Calculated properties

C3 Ta1 Ti1 W1 (space group P3m1, No. 156) / DFT-r2SCAN / mean atomic volume: 10.5 A^3/atom
chalcopyrite copper gallium sulfide (space group I-42d, No. 122) / r2SCAN+rVV10 / mean atomic volume: 18.4 A^3/atom [expt.: volume 18.75 Å³/atom (diffraction)]
Cs1 Cu1 Hf1 S1 Se2 (space group Cmcm, No. 63) / DFT-r2SCAN / mean atomic volume: 25.5 A^3/atom
Ca1 Se2 (space group Pa-3, No. 205) / r2SCAN+rVV10 / mean atomic volume: 27.9 A^3/atom